ferroelectric orthorhombic HfO$_{2}$ | r²SCAN | lattice parameter a: 5.223 angstrom | lattice constant b: 5.009 angstrom | c: 5.037 angstrom
hexagonal MoSe$_{2}$TaTe$_{2}$ (space group P$\bar{6}$m2), P-on-Se substitution, 12.5% P | rev-vdW-DF2 | lattice parameter a: 3.459 angstrom | c: 13.41 angstrom | mean distance between the dopant and its 3 nearest neighbours: 2.458 angstrom | change in cell volume per atom: -1.351 %
rhombohedral S$_{2}$Ta (space group R$\bar{3}$m) | PBE+D3(BJ) | lattice parameter a: 3.330 angstrom | c: 35.31 angstrom [measured: a = 3.32 Å (γ, C19 type, X-ray diffraction)]
tetragonal GeSe$_{4}$Sn (space group I$\bar{4}$), Al-on-Sn substitution, 12.5% Al | PBEsol | lattice parameter a: 5.753 angstrom | c: 10.10 angstrom | mean distance between the dopant and its 4 nearest neighbours: 2.407 angstrom | change in cell volume per atom: -2.132 %
pilsenite (Bi4Te3) (space group R-3m) | PBE | lattice parameter a: 4.509 angstrom | c: 42.93 angstrom | theoretical density: 8.032 g cm⁻³ | average distance from each atom to its closest neighbor: 3.130 angstrom | minimum nearest-neighbour distance: 3.088 angstrom [measured: a = 4.446, c = 41.94 Å (pilsenite, X-ray diffraction), density 8.45 g/cm³ (pilsenite)]
trigonal Ge$_{2}$Sc$_{2}$Te$_{5}$ (space group P$\bar{3}$m1), Sb-on-Te substitution (next to 3 Ge and 3 Sc), 20% Sb | r2SCAN+rVV10 | lattice parameter a: 4.085 angstrom | c: 17.59 angstrom | mean distance between the dopant and its 6 nearest neighbours: 2.917 angstrom | change in cell volume per atom: -1.253 %
tetragonal CdP$_{2}$ (space group I4$_{1}$22), Ag-on-Cd substitution, 25% Ag | r²SCAN | lattice parameter a: 7.691 angstrom | c: 4.465 angstrom | mean distance between the dopant and its 4 nearest neighbours: 2.563 angstrom | change in cell volume per atom: -1.840 %
orthorhombic CGe$_{2}$Si$_{3}$ (space group Imm2), P-on-Ge substitution, 25% P | PBEsol | lattice parameter a: 3.663 angstrom | lattice constant b: 10.77 angstrom | c: 5.023 angstrom | mean distance between the dopant and its 4 nearest neighbours: 2.321 angstrom | change in cell volume per atom: -2.510 %
alpha-SeSn (space group Pnma) | rev-vdW-DF2 | lattice parameter a: 11.72 angstrom | lattice constant b: 4.209 angstrom | c: 4.439 angstrom | theoretical density: 5.999 g cm⁻³ | average distance from each atom to its closest neighbor: 2.777 angstrom | average interlayer spacing: 5.858 angstrom [measured: a = 11.48 Å (orthorhombic Pnma, Pnma setting, powder X-ray diffraction, on the paper's own axes), density 6.18 g/cm³ (orthorhombic)]
trigonal Br$_{3}$IMg$_{2}$ (space group P3m1) | PBE+D3(BJ) | lattice parameter a: 3.903 angstrom | c: 12.78 angstrom
trigonal AlGaN$_{2}$ (space group P3m1), Zn-on-Ga substitution, 1 in 9 | PBE | lattice parameter a: 3.170 angstrom | c: 5.172 angstrom | mean distance between the dopant and its 4 nearest neighbours: 2.023 angstrom | change in cell volume per atom: 0.301 %
NaCl-type BaS, N-on-S substitution, 6.25% N | PBE | lattice parameter a: 6.392 angstrom | mean distance between the dopant and its 6 nearest neighbours: 3.068 angstrom | change in cell volume per atom: -1.667 %
trigonal C$_{2}$SiSn (space group P3m1), Al-on-Sn substitution (site 1 of 3), 1 in 9 | PBEsol | lattice parameter a: 3.297 angstrom | c: 16.39 angstrom | mean distance between the dopant and its 4 nearest neighbours: 1.987 angstrom | change in cell volume per atom: -1.651 %
orthorhombic Al$_{2}$AsGa$_{3}$Sb$_{4}$ (space group Imm2) | r²SCAN | lattice parameter a: 4.293 angstrom | lattice constant b: 4.298 angstrom | c: 30.11 angstrom
sillimanite (Al$_{2}$O$_{5}$Si) (space group Pnma), Zn-on-Al substitution (6-fold site), 1 in 8 | r²SCAN | lattice parameter a: 7.752 angstrom | lattice constant b: 5.802 angstrom | c: 7.534 angstrom | mean distance between the dopant and its 6 nearest neighbours: 2.028 angstrom | change in cell volume per atom: 2.160 %
cubic Hf$_{3}$N$_{4}$Zr (space group Pm$\bar{3}$m) | PBE | lattice parameter a: 4.558 angstrom